DFT results

formula  symmetry  case  functional  remark  result  lab value
Ba5B3O9Br  #176  -  r2SCAN  -  net magnetization 0.00 μB/atom  -
GaAuMg  #216  (331)-oriented surface  r2SCAN  -  surface energy σ 0.93 J/m2  -
cuprous oxide  #57  -  r²SCAN+U+rVV10  -  mass density 6.29 g/cc; energy relative to the most stable decomposition products 44 meV per atom  Cu2O (Pn-3m): density = 6.14 g/cm³ (298 K)
In2CrTe4  C2  -  r2SCAN  -  formation energy -0.36 eV per atom  -
Sr4Ca2CuNi4O15  C2  -  r2SCAN  the magnetic order is undecided  net magnetization 0.04 μB/atom  -
NiIrIn3  P21/m  (201) surface  r2SCAN  on (201), with the saddle 0.43 eV below the gas  H2S dissociation barrier starting from the gas-phase molecule at the r2SCAN level 0.00 eV  -
Tl8Al4Si2Te3Se11  P1  -  HSE06  -  calculated min. direct gap 1.97 eV; calculated band gap with SOC 1.61 eV  -
Hf3O  #65  -  r2SCAN  -  net magnetization 0.00 μB/atom  -
RhPdCu2Sn8Sb4  I4/mmm  (001) surface  r2SCAN  -  surface energy σ 0.25 J/m2  -
Sn2Ca5As6  #55  -  r²SCAN+rVV10  -  bulk elastic modulus 49 GPa  -
wurtzite InP  P63mc  -  HSE06  -  calculated band gap 1.48 eV  InP (P63mc): band gap = 1.42 eV (nanostructure, 300 K, photoluminescence)
WTaY5O12  #5  -  HSE06  -  formation energy -3.35 eV per atom  -
Hg2CaCl6  #136  -  r²SCAN+rVV10  -  formation energy -1.44 eV per atom  -
Eu3GaO  Imma  (031) surface  r2SCAN  -  electron work function 2.88 eV  -
Al4Zr16C13S7  #156  -  r2SCAN  -  mass density 5.51 g/cc; energy relative to the most stable decomposition products 57 meV per atom; atomization energy per atom 6.80 eV per atom; density of states at the Fermi energy 0.24 per eV per atom  -
CrPa2O8  P-1  (110) surface, no spin  r2SCAN  -  ionisation energy 7.15 eV  -
NbSbO5  #9  -  r2SCAN  -  E_ST (electron) 0.10 eV; depth of the electron polaron state below the conduction band minimum 1.14 eV  -
HfPd2Ba4O8  #71  (001)-oriented surface, slab: large  the study of adsorption in HSE06+D4 (starting from r²SCAN's structures)  -  E_ads of CO (HSE06+D4) -0.84 eV  -
IrRu2W  #123  -  r2SCAN  -  average energy of a set of vacancies 3.14 eV  -
CsSe4S5  #2  -  r²SCAN+rVV10  -  calculated band gap 0.72 eV  -
rhenium dinitride  #14  -  r2SCAN  -  mass density 11.79 g/cc; atomization energy per atom 4.96 eV per atom; density of states at the Fermi energy 0.099 per eV per atom  -
cadmium silicon phosphide  #29  -  HSE06  -  calculated min. direct gap 2.21 eV; calculated band gap with SOC 2.20 eV  CdSiP2 (I-42d): smallest direct gap = 2.65 eV (298 K); CdSiP2 (chalcopyrite, I-42d): band gap = 2.2 eV (0 K)
Ba2SnWO6  P21/c  -  HSE06  -  calculated min. direct gap 2.63 eV  -
Hf3CuN3Se2  #166  -  HSE06  -  calculated band gap 0.84 eV  -